Calculated properties

Nb3VO8 [Cmmm] by PET-OMat-S (machine-learned potential) => cell volume per atom 12.1 A^3/atom
wurtzite GaP [P63mc] by PET-OMat-S (machine-learned potential) => cell volume per atom 20.9 A^3/atom [observed: GaP (F-43m): volume 20.24 Å³/atom (diffraction)]
YP (yttrium monophosphide) [Fm-3m] by DFT-r2SCAN => cell volume per atom 22.9 A^3/atom [observed: volume 22.69 Å³/atom (diffraction)]
ScRh3Co3P4 [Pm], uniaxially strained by -2.4% along [010] by PET-OMat-S (machine-learned potential) => cell volume per atom 12.7 A^3/atom
fluorite-type CoSi2 [Fm-3m], at 10 GPa by DFT-PBE => cell volume per atom 12.3 A^3/atom [observed: CoSi2 (Fm-3m) at ambient pressure: volume 12.87 Å³/atom (diffraction)]
LiBi [P4/mmm] by DFT-PBE => cell volume per atom 24.1 A^3/atom
Bi2FeAlO6 [R3] by DFT-PBEsol => cell volume per atom 11.8 A^3/atom
CdZnTe2 [P3m1], uniaxially strained by +1.5% along [11-20] by DFT-PBEsol => cell volume per atom 30.9 A^3/atom
TaSbI [P3m1] by rev-vdW-DF2 => cell volume per atom 28.0 A^3/atom
AuAg9InSb [Pm] by DFT-PBEsol => cell volume per atom 17.6 A^3/atom
Ba3BPO3 [P63/mmc] by r2SCAN+rVV10 => cell volume per atom 22.0 A^3/atom [observed: volume 22.13 Å³/atom (diffraction)]
L12 Ag3Au [Pm-3m] by DFT-PBEsol => cell volume per atom 16.7 A^3/atom
PbGe2C [P3m1], at a pressure of 0.5 GPa by DFT (LDA) => cell volume per atom 18.5 A^3/atom
Bi2TiAlO6 [I4/m] by DFT (LDA) => cell volume per atom 11.1 A^3/atom
3C-SiC [F-43m], +1.5% biaxial strain in the (001) plane by PBEsol+D3 => cell volume per atom 10.6 A^3/atom [observed: unstrained SiC (F-43m): volume 10.35 Å³/atom (diffraction)]
TiSi2O6 [C222] by DFT-PBE => cell volume per atom 16.0 A^3/atom
ScAl3N4 [Cm], (100)-plane biaxial strain: -1% by DFT-PBE => cell volume per atom 11.4 A^3/atom
MgCdZn2O4 [Pmm2], (100)-plane biaxial strain: -1% by MACE-MPA-0 (machine-learned potential) => cell volume per atom 13.2 A^3/atom
WMo3Se8 [P-6m2] by rVV10 => cell volume per atom 21.3 A^3/atom
ScIn2GaN4 [P3m1] by PET-MAD-S 1.6 (machine-learned potential) => cell volume per atom 14.2 A^3/atom
Pb3ZrTi2O9 [Pm], uniaxially strained by -0.8% along [001] by DFT-PBEsol => cell volume per atom 13.2 A^3/atom
columbite-type stannic oxide by rigid-ion Morse (force field) => cell volume per atom 11.8 A^3/atom [observed: SnO2 (P42/mnm): volume 11.92 Å³/atom (diffraction)]
LaIrSi3 [I4mm], (110)-plane biaxial strain: -1.5% by vdW-DF-cx => cell volume per atom 17.8 A^3/atom [observed: unstrained LaIrSi3 (I4mm): volume 17.99 Å³/atom (diffraction)]
Mg4CdZnO6 [P-3m1] by DFT-PBEsol => cell volume per atom 10.0 A^3/atom